DFT results

| Compound | Symmetry | System | expt. | Method | Remark | Result |
|---|---|---|---|---|---|---|
| Mo2N | I41/amd | +2.4% uniaxial strain along [110] | unstrained Mo2N (I41/amd): volume = 11.76 Å³/atom (diffraction) | GGA-PBEsol | - | V/N 11.9 Å^3/atom |
| La4RhAg3 | Pmm2 | -2.25% biaxial strain in the (100) plane | - | optB86b-vdW | - | density of states N(E) averaged over approximately E_F ± 0.2 eV 0.971 states/eV per atom |
| FePtNi4 | #65 | - | - | r²SCAN | - | formation energy -0.14 eV per atom |
| Co2Pd3Ni4 | #12 | - | - | PET-OMat-S (machine-learned potential) | - | polycrystalline shear modulus in the Voigt-Reuss-Hill approximation 73.88 GPa; Hill-averaged Young's modulus 194.8 GPa; isotropic Poisson ratio (VRH) 0.318; v_L (polycrystal) 5.269 km/s; aggregate shear-wave velocity V_S 2.722 km/s; Debye temperature derived from elastic moduli 391.6 K |
| Y2AsBi | #123 | constrained to the Y2AsSb lattice | - | LDA | - | density of states N(E) averaged over approximately E_F ± 0.2 eV 0.118 states/eV per atom |
| Pb4Sn2Te3Se3 | #12 | - | - | AM05 | doubtful: it includes the strain energy of another functional's geometry | formation energy -0.40 eV per atom |
| Fe4CoNi15 | #123 | under 12 GPa | - | r²SCAN | - | net magnetic moment μ 1.24 Bohr magnetons per atom |
| WV2Se4Te2 | #156 | ferromagnetically ordered | - | r2SCAN+D3(BJ) | doubtful: it includes the strain energy of another functional's geometry | formation energy -0.57 eV per atom |
| Hf2ReRh | #123 | - | - | PET-OMat-S (machine-learned potential) | - | elastic stiffness coefficient c44 75.81 GPa; isotropic Poisson ratio (VRH) 0.306; v_L (polycrystal) 4.432 km/s; aggregate shear-wave velocity V_S 2.341 km/s; Debye temperature derived from elastic moduli 300.2 K |
| Au2CuSn4 | #166 | - | - | r²SCAN | - | a 4.468 angstrom; cell parameter along the c axis 27.57 angstrom; crystallographic density D_x 9.743 g/cc; average nearest-neighbor distance 2.713 angstrom |
| cubic cuprous nitride | - | - | volume = 13.87 Å³/atom (diffraction) | HSE06 | - | V/N 13.9 Å^3/atom |
| Bi2GeO5 | #36 | - | - | GGA-PBEsol | - | strong-absorption edge at α = 10 × 10⁴ cm⁻¹ 3.744 eV; optical reflectivity at a wavelength of 589 nm 18.89 %; refractive index n (λ = 589 nm) 2.538; optical extinction coefficient at a wavelength of 589 nm 0.000; refractive index n (λ = 193 nm) 2.408; optical extinction coefficient at a wavelength of 193 nm 1.503 |
| In2CN2O2 | #194 | - | - | GAM | - | electron effective mass m* 0.40 mₑ |
| CaPb2Hf3O9 | #65 | under 1.5 GPa | - | PET-OMat-S (machine-learned potential) | - | V/N 14.0 Å^3/atom |
| HfZr2SSe5 | #156 | - | - | r2SCAN+D3(BJ) | - | hole conductivity effective mass (directional harmonic mean) 0.290 mₑ |
| In2NBi | P3m1 | on the lattice of In2NSb | - | GGA-PBEsol | - | density of states N(E) averaged over approximately E_F ± 0.2 eV 0.370 states/eV per atom |
| CsGeBiCl6 | #149 | - | - | HISS | - | theoretical energy band gap 4.43 eV |
| Ti2CoCu | #139 | - | - | GGA-PBEsol | - | bulk modulus B 153 GPa |
| LaMoN3 | #11 | (001) biaxial strain, ε_∥ = +2%, ε_⊥ = 0 | - | GAM | - | theoretical energy band gap 1.37 eV |
| SbB3N4 | #8 | - | - | ωB97X | - | theoretical energy band gap 4.77 eV |
| Ir2CuAl4 | #166 | - | - | mBEEF | - | density of states N(E) averaged over approximately E_F ± 0.2 eV 0.264 states/eV per atom |
| ZrW2CrN2 | #99 | - | - | GGA-PBEsol | - | density of states N(E) averaged over approximately E_F ± 0.2 eV 0.363 states/eV per atom |
| TaMnRh2 | P4/mmm | - | - | r²SCAN | - | V/N 14.9 Å^3/atom |
| Mg3Be2Se2Te3 | #44 | - | - | MACE-MPA-0 (machine-learned potential) | without LO-TO splitting | top zone-centre optical mode 458 1/cm |
| CsK2TlCl4 | #10 | under biaxial strain of +1% in the (010) plane | - | LDA | - | theoretical energy band gap 3.75 eV |
| Li8SnSiO8 | #38 | - | - | MS0 | - | electron effective mass m* 0.69 mₑ |
| MgIr2Ga2 | #127 | under 1.5 GPa | - | HSE06 | - | theoretical energy band gap 0.00 eV |
| Sc2FeAl4Ge2 | #139 | - | - | r²SCAN | - | V/N 16.9 Å^3/atom |
| Cs4Pb2Cl4IBr3 | #38 | - | - | AM05+SOC | - | theoretical energy band gap 1.79 eV |
| FrKMnF5 | #47 | [001], [100] shear strain component = +1.8% | - | r²SCAN | - | theoretical energy band gap 1.67 eV |
| Pb2CoVO6 | Fm-3m | on the lattice of Pb2CoNbO6 | - | r²SCAN | - | mean distance between the vanadium site and the 6 closest atoms 1.898 angstrom |
| C4H12Br6O4Ta2 | P-1 | -3% biaxial strain in the (001) plane | - | DD-RSH-CAM | - | theoretical energy band gap 4.97 eV |